First-principles data

compound; symmetry; system; method; volume [Å³/atom]; lab value
Mn2FeCo; Pmm2; +1% uniaxial strain parallel to [001]; MEAM (force field); 11.8; -
VMn2; P-3m1; -; DFT (PBEsol); 11.3; -
MgGeO3; R32; at 2 gigapascals; rigid-ion Morse (force field); 9.7; MgGeO3 (C2/c) at ambient pressure: volume = 10.88 Å³/atom (293 K, diffraction)
Mn2AlO4; Imma; (001) biaxial strain, ε = +0.5%; DFT (PBE); 10.7; -
PtCu3; Pm-3m; -; DFT (PBE); 12.9; -
AgLi7O4; R-3m; -; MACE-MPA-0 (machine-learned potential); 13.5; -
FeCoB; Ima2; (001) biaxial strain, ε = -3%; PET-OMat-S (machine-learned potential); 8.5; -
CrN; P-6m2; (11-20) biaxial strain, ε = -1.2%; DFT (PBE); 7.9; unstrained CrN (Fm-3m): volume = 8.92 Å³/atom (diffraction)
Co3Fe; Pm-3m; -; DFT (PBEsol); 10.6; -
LiCaSb; P4/nmm; -; PET-OMat-S+D3(BJ) (machine-learned potential); 23.7; -
Au2InSn; P4/mmm; -; DFT (PBE); 22.0; -
AgInS2; P-4m2; -; SevenNet-l3i5 (machine-learned potential); 25.3; AgInS2 (R-3m): volume = 19.76 Å³/atom (diffraction)
ZrTaCN; P3m1; (0001) biaxial strain, ε = -0.5%; DFT (PBE); 11.6; -
TaB2; P63/mmc; -; DFT (PBEsol); 9.6; TaB2 (P6/mmm): volume = 8.81 Å³/atom (diffraction)
Si4Ge3Sn; P3m1; -; PET-OMat-S (machine-learned potential); 23.4; -
Hf4ZrCN4; Imm2; (001) biaxial strain, ε = -2.4%; MACE-MPA-0 (machine-learned potential); 11.5; -